Computed values

In experiments on Al2Ca3Si3O12 (Ia-3d), the volume is 10.41 Å³/atom (348 K, diffraction). At the HSE06 level, Al$_{2}$Ca$_{3}$Si$_{3}$O$_{12}$ (Ia-3d) shows a volume of 10 Å³/atom. When MgCO3 (R-3c) is measured, a = 4.633, c = 15.018 Å (powder XRD). At the r2SCAN0 level, magnesite (MgCO3) (R-3c) shows a lattice constant a of 4.604 Å and a lattice constant c of 14.885 Å. In the lab, Bi2Rb (Fd-3m) shows a Debye temperature of 127 K (single crystal, calorimetric, low-temperature specific heat). According to HSE06, C15 Bi$_{2}$Rb has a Debye temperature of 114 K. Experimentally, InBa2SbSe5 (Cmc21) has a volume of 29.56 Å³/atom (153 K, diffraction). According to r2SCAN, InBa$_{2}$SbSe$_{5}$ (Cmc2$_{1}$) has a volume of 31 Å³/atom. At the r2SCAN+U with independent particles and HSE06's gap, where absorption reaches 1 per μm level, perovskite potassium cobalt trifluoride (on the r2SCAN+U structure) shows a computed optical gap of 6.21 eV. As measured, MoPt (Pmma) has a = 4.475, b = 2.729, c = 4.914 Å (on the paper's own axes). At the PBE level, MoPt (Pmma) shows a lattice constant a of 4.501 Å. When CoSb3 (Im-3) is measured, the Debye temperature is 307 K (skutterudite). At the HSEsol level, skutterudite cobalt triantimonide shows a Debye temperature of 357 K. In the lab, IrS2 (Pnma) shows a = 19.791, b = 3.567, c = 5.624 Å (diffraction, on the paper's own axes). At the r2SCAN+D4 level, IrS2 (Pnma) shows a lattice constant a of 19.862 Å, a lattice constant b of 3.570 Å and a lattice constant c of 5.633 Å. At the r2SCAN+rVV10 level, Pb$_{2}$V$_{2}$O$_{11}$Se$_{2}$ (P-1) shows an energy of formation of -1.7 eV/atom. At the vdW-DF3-opt2 level, CuF (F-43m) shows an energy of formation of -0.9 eV/atom. In the lab, Tl3AsSe3 (R3m) shows a band gap of 1.3 eV. At the PBEsol with ACBN0's U's level, Tl3AsSe3 (R3m) (on the r2SCAN+rVV10 structure) shows a computed band gap of 0.7 eV. At the revPBE+D3 level, DyFeO$_{3}$ (dysprosium ferrite) (Pnma) (remark: in its own antiferromagnetic order; 4f moments left out) shows a net moment of 0.0 μB/atom. Measurements on LuPO4 (I41/amd) find an optical gap of 8.6 eV (host exciton creation energy). At the r2SCAN+rVV10 level, zircon-type lutetium orthophosphate shows a computed least direct gap of 6.87 eV. Experimentally, Ir (Fm-3m) has a longitudinal speed of sound of 5380 m/s, or 5.38 km/s (fcc, 293 K), a transverse speed of sound of 3.29 km/s (polycrystal) and a Debye temperature of 425 K (A1). At the SCAN level, fcc iridium shows a longitudinal speed of sound of 5.75 km/s, a transverse speed of sound of 3.37 km/s and a Debye temperature of 463 K. In the lab, CoPdO2 (R-3m) shows a bulk modulus of 224 GPa (delafossite, 3rd-order Birch-Murnaghan fit, high-pressure XRD). According to PBE+D3, Reuss's bound, as under hydrostatic pressure, delafossite palladium cobalt oxide has a bulk modulus of 209 GPa. When Bi7O5F11 (C2) is measured, the band gap is 4.05 eV (UV-vis diffuse reflectance). According to HSE06, Bi$_{7}$O$_{5}$F$_{11}$ (C2) (remark: it relaxed far from the starting structure) has a computed least direct gap of 5.35 eV.